DFT results

At the HSE06 hybrid DFT level, Ga3Al3P4As2 in P3m1 shows a formation energy per atom of -0.58 eV/atom. At the DFT-LDA level, Co2PtPd in Pmmm, No. 47 shows a lowest zone-center optical phonon frequency (negative if imaginary) of 101.0 cm⁻¹. At the r2SCAN meta-GGA level, Sc2MnRh3 in P-3m1, No. 164 shows a V/N of 15.7 Å³/atom. According to SevenNet-l3i5 (machine-learned potential), Ti4FeAl2O in P-3m1 (remark: without LO-TO splitting) has an ω_max(Γ) of 320 cm⁻¹. At the MS2 level, NiAs-type ZrTe in P6_3/mmc, No. 194 (remark: doubtful: it includes the strain energy of another functional's geometry) shows a ΔE relative to I41md of 47.94 meV/atom. At the HSE06 hybrid DFT level, Au5Sn in R32, No. 155 (remark: doubtful: the k-mesh, or the interpolation on it, may be too coarse) shows a DOS within ~0.2 eV of E_F of 0.215 states/eV per atom. At the SevenNet-0 (machine-learned potential) level, Mg3Cd2Zn3O8 in Cm, No. 8 shows a formation energy per atom of -1.78 eV/atom. According to optB88-vdW, SrCaAu2In8 in Pmm2, No. 25 (remark: doubtful: it includes the strain energy of another functional's geometry) has a formation energy per atom of -0.32 eV/atom. At the PET-OMat-S (machine-learned potential) level, Ag2CdGeTe3S in Cm (Cm order with 67% unlike pairs) shows an energy difference ΔE with respect to the P1 arrangement having 67% dissimilar-atom pairs of 4.085 meV/atom. According to LAK, Os2Fe4GaSn in Amm2, No. 38 (-2.4% (010) biaxial strain) has a computed energy gap of 0.00 eV. At the HSE06+D3(BJ) level, La2CI2 in P-3m1 shows a formation energy per atom of -1.27 eV/atom. According to r2SCAN meta-GGA, In7Te10 in R32 (+1.5% biaxial strain in the (0001) plane) has a length of lattice vector a of 15.50 Å, a c-axis length of 19.10 Å, a mass per unit volume of 5.216 g/cm³, an average distance from each atom to its closest neighbor of 2.793 Å, a shortest Te nearest-neighbour distance of 2.743 Å and a longest center-to-vertex distance in the Te coordination polyhedron of 2.877 Å. As measured, unstrained In7Te10 (R32) has a = 14.873, c = 18.91 Å (diffraction). According to DFT (PBEsol), CaInAlF6 in P312, No. 149 has a formation energy per atom of -3.19 eV/atom. At the r2SCAN meta-GGA level, MoCrPt6 in P4/mmm shows a V/N of 15.1 Å³/atom. At the DFT-LDA level, VNO2F6 in Cmmm, No. 65 shows a computed E_g^dir of 3.310 eV. At the MGGAC level, Ta3Pt4 in I4/mmm, No. 139 shows a DOS within ~0.2 eV of E_F of 0.451 states/eV per atom. At the HSE06 hybrid DFT level, W3CrO12 in Cm, No. 8 (P = 10 GPa) shows a computed energy gap of 2.21 eV. According to PBEsol+SOC, Fe6PtPd in Fm-3m, No. 225 has a magnetization M of 2.05 Bohr magnetons per atom. According to DFT (PBEsol), LiF2H in R-3m, No. 166 (+1.5% (11-20) biaxial strain) has a lowest zone-center optical phonon frequency (negative if imaginary) of 147.6 cm⁻¹, an ε_∞ (isotropic average) of 1.927 and a mean long-wavelength refractive index of 1.388. In the lab, unstrained LiF2H (R-3m) shows a refractive index of 1.408 (at 589 nm, greatest principal value). According to PBEsol+D3(BJ), LiBSe2 in I-42d has a formation energy per atom of -0.56 eV/atom. At the SevenNet-0 (machine-learned potential) level, Pd4MnNi4 in I4/mmm, No. 139 shows a C44 of 77.92 GPa, a Poisson's ratio ν_H in the Hill approximation of 0.366, a v_L (polycrystal) of 4.564 km s⁻¹, an isotropic aggregate V_S of 2.099 km s⁻¹ and a Debye temperature derived from elastic moduli of 298.7 K. At the r2SCAN meta-GGA level, MoFeCoGe in F-43m, No. 216 shows a magnetization M of 0.73 Bohr magnetons per atom. At the r2SCAN meta-GGA level, MoPt3Si5 in P3m1, No. 156 shows a formation energy per atom of -0.33 eV/atom. At the evGW0@r²SCAN level, B2In3N4P in I-4m2 shows a computed energy gap of 0.58 eV. At the vdW-DF2 level, Cu2HgSnSSe3 in Amm2, No. 38 shows a V/N of 27.5 Å³/atom. At the r2SCAN meta-GGA level, alpha-PbO2-type GeO2 shows a V/N of 9.1 Å³/atom. As measured, GeO2 (P42/mnm) has a volume of 9.26 Å³/atom (diffraction). According to DFT (PBEsol), TiAlO3 in Pnma (-3% uniaxial strain along [010]) has a magnetization M of 0.20 Bohr magnetons per atom. According to HSE06 hybrid DFT, tetragonal perovskite KNbO3 has a length of lattice vector a of 3.955 Å, a c-axis length of 4.135 Å, a mass per unit volume of 4.621 g/cm³, an average distance from each atom to its closest neighbor of 2.078 Å, a shortest O nearest-neighbour distance of 1.821 Å and a longest center-to-vertex distance in the O coordination polyhedron of 1.987 Å. Experimentally, it has a = 3.997, c = 4.063 Å (tetragonal). Experimentally, KNbO3 (orthorhombic, Amm2) has a density of 4.621 g/cm³ (single crystal). According to r2SCAN meta-GGA, Hf2Pt3Cu3 in Pmmm has a V/N of 15.2 Å³/atom. According to OFR2, NbGe7C8 in P3m1 (remark: doubtful: it includes the strain energy of another functional's geometry) has a formation energy per atom of 0.31 eV/atom. According to DFT (PBEsol), Ru3Co2Rh3 in Pmm2, No. 25 (P = 5 GPa) has a length of lattice vector a of 2.644 Å, a b lattice parameter of 4.160 Å, a c-axis length of 9.083 Å, a mass per unit volume of 12.13 g/cm³, an average distance from each atom to its closest neighbor of 2.564 Å and a shortest Ru nearest-neighbour distance of 2.542 Å. At the DFT (PBEsol) level, Na2ScRuO6 in P4/mmm, No. 123 (ordered, space group P4/mmm, 67% unlike pairs) shows a magnetization M of 0.06 Bohr magnetons per atom.